Simulation summary

PET-OMat-S+D3(BJ) (machine-learned potential) predicts that I2Cl [C2, no. 5] has a mean atomic volume of 37.2 Å3/atom.

DFT-PBEsol gives CaNiSi2 [P6_3/mmc, no. 194] a mean atomic volume of 16.8 Å3/atom.

Measurements on Ag3AuS2 (P4132) find a volume of 19.13 Å³/atom (diffraction). DFT-r2SCAN predicts that Ag3AuS2 [R32, no. 155] has a mean atomic volume of 23.7 Å3/atom.

When MgNi2Sb (Fm-3m) is measured, the volume is 13.84 Å³/atom (diffraction). PET-MAD-S 1.6 (machine-learned potential) gives L21 MgNi2Sb a mean atomic volume of 14.3 Å3/atom.

DFT-r2SCAN predicts that Sc3Co6CdIn2 [C2/m, no. 12] has a mean atomic volume of 14.6 Å3/atom.

DFT-HSE06 predicts that SrAgI3Br3 [P1] has a mean atomic volume of 44.1 Å3/atom.

PET-MAD-S 1.6 (machine-learned potential) gives WTaN2 [P3m1, no. 156] a mean atomic volume of 12.4 Å3/atom.

Measurements on unstrained BeO (P42/mnm) find a volume of 6.97 Å³/atom (diffraction). PET-OMat-S+D3(BJ) (machine-learned potential) predicts that beryllium oxide (BeO) [P4_2/mnm, no. 136] (+2.4% biaxial strain in the (100) plane) has a mean atomic volume of 7.4 Å3/atom.

r2SCAN+rVV10 gives PbCd3Se3Te [Pmm2, no. 25] (+1.5% biaxial strain in the (010) plane) a mean atomic volume of 32.8 Å3/atom.

DFT-r2SCAN gives lead indium tantalate (Pb2InTaO6) [P4/mmm, no. 123] a mean atomic volume of 13.9 Å3/atom.

DFT-r2SCAN predicts that CsSbTe2 [R3m, no. 160] has a mean atomic volume of 39.9 Å3/atom.

DFT-r2SCAN predicts that EuOH [R-3m] (-1.5% biaxial strain in the (0001) plane) has a mean atomic volume of 13.3 Å3/atom.

In the lab, unstrained TiPdGe (P-62m) shows a volume of 15.52 Å³/atom (293 K, diffraction). DFT-r2SCAN predicts that TiPdGe [P-62m, no. 189] (-0.5% uniaxial strain along [11-20]) has a mean atomic volume of 15.5 Å3/atom.

DFT-r2SCAN predicts that magnesium indium selenide (MgIn2Se4) [I-42m, no. 121] (+1.6% biaxial strain in the (110) plane) has a mean atomic volume of 29.5 Å3/atom.

Experimentally, ScAuSn (F-43m) at ambient pressure has a volume of 22.04 Å³/atom (diffraction). PET-OMAD-S (machine-learned potential) predicts that half-Heusler ScAuSn (at 1.5 GPa) has a mean atomic volume of 21.7 Å3/atom.

In experiments on BiInO3 (Pna21), the volume is 13.99 Å³/atom (diffraction). DFT-PBEsol gives bismuth indate (BiInO3) [R3c, no. 161] a mean atomic volume of 14.3 Å3/atom.

DFT-PBEsol predicts that Hf2CrN3 [Immm, no. 71] has a mean atomic volume of 10.6 Å3/atom.

DFT-r2SCAN gives Mg3Sc2Au2Zn [P-4m2, no. 115] a mean atomic volume of 18.6 Å3/atom.

r2SCAN+rVV10 gives Rb2NaLiZn2O4 [Cm, no. 8] a mean atomic volume of 14.7 Å3/atom.

As measured, NaF (Fm-3m) has a volume of 12.44 Å³/atom (303 K, diffraction). PET-OMat-S+D3(BJ) (machine-learned potential) gives rock-salt NaF [Fm-3m] a mean atomic volume of 12.3 Å3/atom.

Experimentally, MgTe (P63mc) has a volume of 33.00 Å³/atom (diffraction). SevenNet-l3i5 (machine-learned potential) predicts that magnesium telluride (MgTe) [R3m, no. 160] has a mean atomic volume of 34.6 Å3/atom.

PET-OMAD-S+D3(BJ) (machine-learned potential) gives Ba2CdH6 [Fm-3m, no. 225] a mean atomic volume of 13.7 Å3/atom.

r2SCAN+rVV10 gives CoAu2AgIn [P3m1, no. 156] a mean atomic volume of 18.6 Å3/atom.

DFT-r2SCAN predicts that NaLiSe [P4/nmm, no. 129] has a mean atomic volume of 19.9 Å3/atom.

DFT-r2SCAN gives NaAgCl6 [R-3] a mean atomic volume of 24.8 Å3/atom.

DFT-PBEsol gives LaZrZnCd [I4/mmm] a mean atomic volume of 22.9 Å3/atom.

r2SCAN+D3(BJ) predicts that AuAsS2 [Cm, no. 8] has a mean atomic volume of 22.6 Å3/atom.

DFT (LDA) gives PtSSe [P3m1] (at 6 GPa) a mean atomic volume of 16.6 Å3/atom.

HSE03 predicts that Cd3Pt6CoNi2 [C2/m, no. 12] (remark: doubtful) has a mean atomic volume of 15.5 Å3/atom.

DFT-r2SCAN predicts that Zn2Si [Fm-3m, no. 225] has a mean atomic volume of 16.6 Å3/atom.

DFT-r2SCAN predicts that NaTlCdS2 [C2/m, no. 12] has a mean atomic volume of 26.1 Å3/atom.

PET-OMat-S (machine-learned potential) gives Sc2Ru2Al [Immm] (+1.6% biaxial strain in the (001) plane) a mean atomic volume of 18.1 Å3/atom.